First-principles data

We ran HSE06 on KZnN3O6 (R3) and found that its theoretical band gap is 4.00 eV.
When PdRu₃Mn₈ (P4/mmm, no. 123) is calculated with PBEsol (remark: doubtful), the atomic volume is 12.4 Å3/atom.
We ran r2SCAN on ZnHg₃S₄ (P4̄3m, no. 215) (chemically ordered, P4̄3m) and found that its atomic volume is 24.3 Å3/atom.
We ran PET-OMat-S (machine-learned potential) on ZnMgLi₂N₂ (R3m, no. 160) and found that its atomic volume is 10.2 Å3/atom.
We ran PBEsol on AuYO₂ (P6₃/mmc, no. 194) ((0001)-plane biaxial strain: +0.5%) and found that its atomic volume is 16.3 Å3/atom.
We ran PBEsol on Co2Ag3Al3 (P4/mmm) (at 7.5 GPa) and found that its unit-cell parameter a is 2.971 Å, its c is 12.09 Å, its density ρ is 8.129 g/cm3, its mean NN distance is 2.505 Å, its d_min(Al–first shell) is 2.364 Å and its longest Al–X distance (X = first-shell neighbor) is 3.228 Å.
We ran MACE-MPA-0 (machine-learned potential) on Ti5Mo (P-3m1) and found that its heat of formation is 0.01 eV per atom.
When Nb₃Hf₂N₄ (P3̄m1, no. 164) is calculated with PET-OMat-S (machine-learned potential), the heat of formation is -1.30 eV per atom.
We ran MACE-MPA-0 (machine-learned potential) on RuCo4Al5 (Cmmm) (-2.4% biaxial strain in the (001) plane) and found that its atomic volume is 11.8 Å3/atom.
When Pb5Mg2Se2Te5 (R3m) (+1% biaxial strain in the (0001) plane) is calculated with GFN1-xTB (tight binding), the E_strained − E_unstrained is 1.267 meV atom⁻¹ and the ⟨σ∥⟩ (tension positive) is 0.768 GPa.
When Zn₈Pt (I4/mmm, no. 139) (lattice parameters set to PtAu₈ values) is calculated with LDA, the DOS within ~0.2 eV of EF is 0.358 states/eV per atom.
Experiment gives unstrained GeSe (Pnma) a band gap of 1.0 eV (single crystal, optical absorption). We ran TM on orthorhombic germanium selenide (+0.75% [010] uniaxial strain) and found that its theoretical band gap is 0.96 eV.
When GaIn₂Sb₃ (C2/m, no. 12) (chemically ordered, Immm) is calculated with rev-vdW-DF2, the DOS within ~0.4 eV of EF is 0.586 states/eV per atom.
When Zr₃HfS₄Se₄ (P3m1, no. 156) is calculated with rev-vdW-DF2, the heat of formation is -1.54 eV per atom.
When GaCoRhTi (F4̄3m, no. 216) is calculated with PBEsol, the heat of formation is -0.69 eV per atom.
Experiment gives unstrained LiIO3 (P63) a static permittivity of 6.6 (for longitudinal-wave transducer element). When lithium iodate (LiIO₃) (P6₃, no. 173) (+2% [0001] uniaxial strain) is calculated with PBEsol, the ε(0) is 8.7.